Computed values

Within vdW-DF-cx, monoclinic Sb2Se2ICl (space group C2/m) is found to have a calculated band gap Eg of 0.6 eV.
rhombohedral Ge3Si5 (space group R3m) (under uniaxial strain of -1.6% in the [0001] direction) was studied in DFT-HSE06, where its calculated band gap Eg equals 0.9 eV.
AlIn3P3Sb (space group Pm) (+2.4% uniaxial strain along [100], other dimensions held) was studied in PBE0, where its calculated band gap Eg equals 1.3 eV.
Within DFT-PBEsol, Ga2TeSe (space group P4mm) is found to have a calculated band gap Eg of 0.0 eV. Experimentally, GaTe0.5Se0.5 (alloy, monoclinic, C2/m) has a band gap of 1.8 eV (nanostructure, photoluminescence).
Within rMS-RPBEl, monoclinic lanthanum gold selenide LaAuSe2 (space group C2/m) (-3% equibiaxial strain in (001)) is found to have a calculated band gap Eg of 1.4 eV.
Within HSE12s, rutile VO2 (space group P42/mnm) (remark: doubtful) is found to have a calculated band gap Eg of 1.0 eV. As measured, VO2 (monoclinic M1, P21/c) has a band gap of 0.7 eV (approximate, insulating phase below 68 C).
trigonal Ge4TeSSe6 (space group P3m1) was studied in DFT-HSE06, where its calculated band gap Eg equals 0.0 eV.
trigonal cesium cadmium yttrium fluoride CsCdYF6 (space group P312) was studied in AM05, where its calculated band gap Eg equals 5.3 eV.
Within DFT-HSE06, tetragonal copper zinc iodide Cu2ZnI4 (space group I-42m) is found to have a calculated band gap Eg of 3.1 eV. Experimentally, Cu2ZnI4 (I-42m) has a band gap of 3.1 eV (film, optical absorption).
orthorhombic carborundum (SiC) (space group Imm2) (-1.6% equibiaxial strain in (100)) was studied in GFN1-xTB (tight binding), where its calculated band gap Eg equals 1.4 eV. When unstrained SiC (2H) is measured, the band gap is 3.33 eV (low temperature).
Within DFT-r2SCAN, tetragonal CsZn4P2As (space group P4/mmm) is found to have a calculated band gap Eg of 0.5 eV.
monoclinic BeCd3SeTe3 (space group Cm) (in the unit cell of BeZn3SeTe3) was studied in DFT-HSE06, where its calculated band gap Eg equals 1.9 eV.
Within HSEsol, trigonal HfPtSe3Te (space group P3m1) (-0.75% equibiaxial strain in (0001)) is found to have a calculated band gap Eg of 0.3 eV.
cubic Si3Sb4 (space group Fd-3m) was studied in PBEsol+D3(BJ), where its calculated band gap Eg equals 0.0 eV.
tetragonal manganese rhenium gallium silicide MnRe3Ga4Si4 (space group I4mm) (under uniaxial strain of +3% in the [110] direction) was studied in DFT-r2SCAN (remark: doubtful: the gap is so narrow that the bands may be crossed or inverted), where its calculated band gap Eg equals 0.1 eV.
Within DD-RSH-CAM, CsSnP (space group R3m) is found to have a calculated band gap Eg of 1.1 eV.
orthorhombic Cd3MgSeTe3 (space group Pmm2) was studied in DFT-PBEsol, where its calculated band gap Eg equals 0.9 eV.
tetragonal burnt lime (CaO) (space group P4_2/mnm) was studied in DFT-PBEsol, where its calculated band gap Eg equals 3.0 eV. Experiment gives CaO (Fm-3m) a band gap of 6.9 eV (direct, from optical data).
trigonal cadmium mercury selenide CdHgSe2 (space group P3m1) was studied in PBEsol+D3(BJ), where its calculated band gap Eg equals 0.0 eV.
orthorhombic BaEuRu2Ir2Ge4 (space group C222) was studied in DFT-PBEsol, where its calculated band gap Eg equals 0.0 eV.
Within rev-vdW-DF2, tetragonal barium ruthenium iridium arsenide BaRuIrAs2 (space group I-4m2) is found to have a calculated band gap Eg of 0.0 eV.
Within DFT-r2SCAN, Al2B3N5 (space group I-4m2) (+2% biaxial strain in the (100) plane, other dimensions held) is found to have a calculated band gap Eg of 3.0 eV.
Within rev-vdW-DF2, tetragonal hafnium titanate (HfTiO4) (space group I4_1md) is found to have a calculated band gap Eg of 2.3 eV. As measured, HfTiO4 (orthorhombic, Pbcn) has an optical gap of 3.42 eV (film, as deposited, indirect allowed transition, XPS Hf:Ti 0.48:0.52, optical absorption).
hexagonal molybdenum dinitride (MoN2) (space group P-6m2) was studied in DFT-HSE06, where its calculated band gap Eg equals 1.3 eV.
orthorhombic yttrium silver telluride YAgTe2 (space group Pmm2) was studied in DFT-HSE06, where its calculated band gap Eg equals 0.5 eV.
rhombohedral indium aluminum arsenide In2Al5As7 (space group R3m) (in the unit cell of In2Al5P7) was studied in DFT-HSE06, where its calculated band gap Eg equals 1.4 eV.
Within DFT-r2SCAN, Ba2AgAuO4 (space group C2/m) (+3.38% shear strain between [100] and [001]) is found to have a calculated band gap Eg of 0.9 eV.
cubic lutetium indium oxide Lu6In2O (space group Fm-3m) was studied in DFT-HSE06, where its calculated band gap Eg equals 0.0 eV.
Within GAM, tetragonal Sr2Ge3Al5 (space group P-4m2) (remark: doubtful: it relaxed to a cell whose proportions differ from the given one's by over 8%) is found to have a calculated band gap Eg of 0.0 eV.
Within r2SCANh, cubic barium magnesium oxide BaMg3O4 (space group Pm-3m) is found to have a calculated band gap Eg of 1.6 eV.
Within DFT-HSE06, R-diniobium pentoxide (under uniaxial strain of -1% in the [010] direction) is found to have a calculated band gap Eg of 3.8 eV. Measurements on unstrained Nb2O5 (phase not stated) find a band gap of 3.48 eV.
triclinic calcium gold fluoride CaAuF5 (space group P-1) was studied in B3LYP (remark: doubtful: it relaxed to a cell whose proportions differ from the given one's by over 8%), where its calculated band gap Eg equals 4.7 eV.